First-principles data

- tetragonal BaBiFSr [P4/nmm]: PBEsol elastic Debye temperature 152.6 K
- hexagonal Ag$_{5}$Ca [P6/mmm]: r2SCAN formation energy -0.2 eV per atom
- monoclinic Hg$_{2}$LiO$_{2}$Se$_{2}$Tl [C2]: MACE-MPA-0 (machine-learned potential) shear modulus (Hill average) 15.44 GPa, Young's modulus (Hill average) 41.96 GPa, Poisson's ratio (Hill average) 0.358, longitudinal speed of sound in a polycrystal 3.024 km/s, transverse speed of sound in a polycrystal 1.420 km/s, elastic Debye temperature 170.5 K
- corundum-type In$_{2}$S$_{3}$, external pressure of 4 GPa: HSE06 (remark: without LO-TO splitting) highest zone-center phonon frequency 369 cm⁻¹ [lab value: In2S3 (tetragonal defect spinel, I41/amd) at ambient pressure: highest zone-centre phonon = 367 cm⁻¹ (Raman scattering)]
- tetragonal Ge$_{4}$HfV$_{4}$Zr$_{3}$ [I4mm]: AM05 (remark: doubtful: it includes the strain energy of another functional's geometry) energy of mixing from HfVGe and ZrVGe in the P4/nmm structure 0.549 meV/atom
- trigonal Cu$_{2}$HfSc$_{2}$ [P$\bar{3}$m1]: TM volume 19 Å³ per atom
- monoclinic CdHgMg$_{2}$Te$_{6}$Zn$_{2}$ [P2], +2.4% biaxial strain in (001), no Poisson relaxation: HSE06 (remark: without LO-TO splitting) highest zone-center phonon frequency 248 cm⁻¹
- tetragonal Li$_{2}$O$_{4}$SiSr [I$\bar{4}$2m]: PBEsol lowest optical phonon at the zone centre (negative if imaginary) 187.9 cm⁻¹, mean lattice thermal conductivity at 300 K 5.278 W/(m K), lattice thermal conductivity across the c axis at 300 K 5.781 W/(m K), lattice thermal conductivity along the c axis at 300 K 4.272 W/(m K), mean lattice thermal conductivity at 300 K with a single isotope of each element 5.327 W/(m K)